BaTeO3 (P21/m): theory against experiment

Direct gap. Calculations give 2.78 eV with DFT (LDA), 3.31 eV with LAK, 2.83 eV with rSCAN, 2.52 eV with DFT-PBEsol, 3.45 eV with HLE16, 2.81 eV with rev-vdW-DF2, 3.20 eV with DFT-r2SCAN, 2.73 eV with DFT-PBE, 3.65 eV with r2SCANh, 3.35 eV with MGGAC, 4.33 eV with HISS, 4.91 eV with GW (G0W0 from r2SCAN), 4.61 eV with PBE0 and 3.89 eV with DFT-HSE06. Measurements give 3.8 eV (smallest direct gap, powder, diffuse reflectance).

Highest zone-center phonon (calculated without LO-TO splitting). Calculations give 769 cm⁻¹ with DFT-HSE06, 727.4 cm⁻¹ with DFT-PBEsol, 752 cm⁻¹ with r2SCAN+rVV10, 748 cm⁻¹ with DFT-r2SCAN and 739 cm⁻¹ with B3LYP. In the lab it is 750 cm⁻¹ (infrared absorption).

Volume. Calculations give 18.13 Å³/atom with DFT-PBEsol, 18.84 Å³/atom with PBE0, 19.58 Å³/atom with SevenNet-l3i5 (machine-learned potential), 17.44 Å³/atom with PBEsol+D3(BJ), 18.24 Å³/atom with WC, 18.86 Å³/atom with PET-OMat-S+D3(BJ) (machine-learned potential), 18.46 Å³/atom with PET-OMAD-S (machine-learned potential), 18.43 Å³/atom with vdW-DF3-opt2, 18.32 Å³/atom with r2SCAN+rVV10, 19.43 Å³/atom with DFT-PBE, 19.63 Å³/atom with PET-OMat-S (machine-learned potential), 18.88 Å³/atom with DFT-HSE06, 18.77 Å³/atom with DFT-r2SCAN and 18.66 Å³/atom with r2SCANh. In the lab it is 18.76 Å³/atom (diffraction).

Band gap. Calculations give 2.73 eV with BLYP, 2.48 eV with DFT-PBEsol, 3.89 eV with DFT-HSE06, 2.74 eV with DFT (LDA), 4.32 eV with HISS, 3.15 eV with DFT-r2SCAN, 3.11 eV with r2SCAN+D3, 4.61 eV with PBE0, 4.87 eV with GW (G0W0 from r2SCAN), 4.31 eV with B3LYP, 3.43 eV with HLE16, 2.58 eV with WC, 2.80 eV with rSCAN and 2.71 eV with DFT-PBE. Experiment gives 3.8 eV (optical gap, from a Tauc plot for direct transitions, at an unstated temperature, by diffuse reflectance, on a powder) and 3.7 eV (powder, diffuse reflectance).